DFT results

Pb$_4$SSe$_2$Te (Pmmm, orthorhombic) was studied in PBE, where its volume per atom equals 30.5 A^3/atom.

ZrMoS$_4$ (P$\bar{6}$m2, hexagonal) was studied in rev-vdW-DF2, where its cell parameter a equals 3.356 Å and its unit-cell edge length c equals 12.24 Å.

Within PBE, a neutral sulfur vacancy ($\mathrm{V_{S}}$) (site 2 of 3) in ordered HgS$_{0.6}$Te$_{0.4}$ (Cm, monoclinic) (30-atom host supercell, chemical potentials taken from the elemental phases) is found to have a defect formation enthalpy ΔH$_f$ of 0.83 eV.

Within HSE06, ordered W$_{0.5}$Mo$_{0.5}$S$_2$ (P$\bar{6}$m2, hexagonal) is found to have a theoretical E$_g$ of 1.35 eV. When W0.5Mo0.5S2 (alloy, P63/mmc) is measured, the band gap is 1.4 eV (photoluminescence at ambient conditions).

Within PBE+D3, a neutral oxygen interstitial ($\mathrm{O_{i}}$) in cubic perovskite barium stannate (40-atom host supercell, chemical potentials taken from the elemental phases) (remark: doubtful: it includes the strain energy of another functional's geometry) is found to have a defect formation enthalpy ΔH$_f$ of 1.63 eV.

Within PBE+D3(BJ), Zn substituting for In in CuAu-I ordered InGaAs2 (P-4m2) (1 in 8) is found to have a theoretical energy separation between the highest filled and lowest empty states of 0.000 eV.

Within LDA, the (100) PdAuSn$_8$ surface (C222, orthorhombic) (6.6-Å-thick slab) (remark: doubtful) is found to have an electronic DOS in a window of about ±0.2 eV centered on the Fermi energy of 0.339 states/eV per atom.

Within PET-OMAD-S (machine-learned potential), RbBa2PCl2 (P-6m2) is found to have a lowest optical phonon frequency at Γ (imaginary shown as negative) of 40.80 cm⁻¹.

the (100) Sr$_2$ZrTiO$_6$ surface (I4/m, tetragonal) (11.2-Å-thick slab) was studied in PBE+U (remark: doubtful: it includes the strain energy of another functional's geometry), where its E$_{surf}$ equals 1.10 J m⁻².

Within r2SCAN, the (11$\bar{2}$0) ordered Mg$_{0.5}$Zn$_{0.5}$O surface (P3m1, trigonal) (9.8-Å-thick slab) is found to have an E$_{vac}$ − E$_{CBM}$ of 3.24 eV.

Within PBEsol, a neutral bismuth vacancy ($\mathrm{V_{Bi}}$) (site 2 of 2) in Bi$_2$FeAlO$_6$ (R3, rhombohedral) (40 atoms/cell) (remark: not the ground state) is found to have an avg. 1NN radial relaxation around the defect (+ outward, − inward) of 0.152 Å and a maximum host-atom displacement of 0.295 Å.

Within r2SCAN, the (11$\bar{2}$0) ordered Mg$_{0.5}$Cd$_{0.5}$S surface (P3m1, trigonal) (8.2-Å-thick slab) is found to have a theoretical minimum direct band gap of 2.997 eV.

Within HSE06@PBE, an atomically thin sheet of Janus SnSSe (P3m1, trigonal) (number of layers: 2) is found to have a theoretical minimum direct band gap of 1.884 eV.

Bi$_3$SbTe$_6$ (Cm, monoclinic) was studied in HSEsol, where its theoretical minimum direct band gap equals 0.395 eV.

Within PBEsol, the (100) surface of IrCoGeSi (P21) (4.6 Å film) is found to have an E$_{vac}$ − E$_{CBM}$ of 4.82 eV.

A neutral lithium interstitial ($\mathrm{Li_{i}}$) in Li$_2$Si (R$\bar{3}$m, rhombohedral) (24 atoms/cell) was studied in PBEsol, where its electronic DOS in a window of about ±0.4 eV centered on the Fermi energy equals 0.202 states/eV per atom.